Within DFT-HSE06, MgCdTe2 [R3m] (+1.5% biaxial strain in the (0001) plane) is found to have a calculated direct gap Eg,dir of 2.043 eV.
Experiment gives unstrained ZnO (zinc blende, F-43m) a band gap of 3.27 eV. Within r²SCANh, zinc oxide [F-43m, No. 216] (+3.6% shear, axes [001] and [110]) is found to have a calculated direct gap Eg,dir of 1.991 eV.
In experiments on Ta2O5 (Amm2), the band gap is 4.0 eV (powder, diffuse reflectance). tantalum pentoxide [Pmmn, No. 59] was studied in PBE0@PBE, where its calculated direct gap Eg,dir equals 5.204 eV.
Measurements on Ga3AlN4 (alloy, P63mc) find a band gap of 3.95 eV (film, 106 nm, 300 K, spectroscopic ellipsometry). Within GLLB-SC, Ga3AlN4 [P3m1] is found to have a calculated direct gap Eg,dir of 3.817 eV.
Al1 Ga1 Se3 [C2/m, No. 12] was studied in DFT-PBE (remark: doubtful: the gap is so narrow that the bands may be crossed or inverted), where its calculated direct gap Eg,dir equals 0.144 eV.
Within GW (G0W0 from PBEsol), As1 S3 Tl3 [R3m, No. 160] (at a pressure of 1.5 GPa) is found to have a calculated direct gap Eg,dir of 0.959 eV.
Measurements on unstrained HfO2 (monoclinic, P21/c) find a smallest direct gap of 5.61 eV (powder, 300 K, diffuse reflectance). rutile hafnium oxide (ε_biax = +1.6% in the (001) plane, all other strains zero) was studied in HSE06@PBE, where its calculated direct gap Eg,dir equals 5.722 eV.
Within HSE06+D3(BJ), S3 Se5 W4 [Cm, No. 8] (under biaxial strain of -2.4% in the (100) plane) is found to have a calculated direct gap Eg,dir of 1.698 eV.
Sn3SiS8 [R-3m] was studied in DFT-r2SCAN, where its calculated direct gap Eg,dir equals 1.296 eV.
Within HSE03, ScOF [R-3m] is found to have a calculated direct gap Eg,dir of 6.042 eV.
When AlN (F-43m) is measured, the smallest direct gap is 5.93 eV (film, spectroscopic ellipsometry). aluminum nitride [P-6m2, No. 187] was studied in rSCAN, where its calculated direct gap Eg,dir equals 2.246 eV.
In2 La1 N3 [P-3m1, No. 164] was studied in r²SCAN+rVV10+SOC, where its calculated direct gap Eg,dir equals 1.349 eV.
Within DFT-HSE06, Si3GeSn2 [Imm2] (+1.5% biaxial strain in the (001) plane) (remark: doubtful: the step to a band edge, which was taken from another method's bands, may not hold here) is found to have a calculated direct gap Eg,dir of 0.760 eV.
ZrHfO4 [P4/mmm] (on the lattice of ZrTiO4) was studied in HSEsol, where its calculated direct gap Eg,dir equals 5.069 eV.
BaCaHfTiO6 [I-4] (at 10 GPa) was studied in DFT (LDA), where its calculated direct gap Eg,dir equals 2.921 eV.
In experiments on AlP (F-43m), the smallest direct gap is 3.6 eV (298 K). 2H-aluminum phosphide was studied in DFT-HSE06, where its calculated direct gap Eg,dir equals 3.230 eV.